Computed values

| Compound | Symmetry | Case | Theory | Remark | Magnetic moment [μB per atom] | experiment |
|---|---|---|---|---|---|---|
| cubic Cs3MoF6 | Fm-3m | at 15 gigapascals | GGA-PBE | - | 0.30 | - |
| tetragonal BaSr2Cr2O7 | I4/mmm | - | PBE+U | - | 0.33 | - |
| monoclinic NbMoTiVO8 | Cm | - | LDA | - | 0.08 | - |
| cubic BaSrNiWO6 | F-43m | +1.6% [001] uniaxial strain, lateral dimensions fixed | GGA-PBEsol | - | 0.20 | - |
| monoclinic RbK2MnO3 | C2/m | - | PBE+U | - | 0.00 | - |
| trigonal IrCo2 | P-3m1 | +2.4% [0001] uniaxial strain, lateral dimensions fixed | GGA-PBE | not the ground state | 1.18 | - |
| cubic ThDy | Pm-3m | - | GGA-PBEsol | not the ground state | 2.23 | - |
| Cs2Fe2As2O7 | Imm2 | - | r²SCAN | - | 0.00 | - |
| tetrataenite (FeNi) | - | - | AM05 | - | 1.57 | Fe0.5Ni0.5 (alloy, Fm-3m): saturation moment per atom 1.65 μB (magnetisation) |
| tetragonal ErCuAs2 | P4/nmm | - | GGA-PBE | not the ground state | 0.66 | - |
| B2 CoFe | - | - | LAK | - | 2.44 | saturation moment per atom 2.4 μB (nearly complete atomic order) |
| CaMn2As2 | P-3m1 | -2% biaxial strain in the (0001) plane | rSCAN | - | 0.00 | - |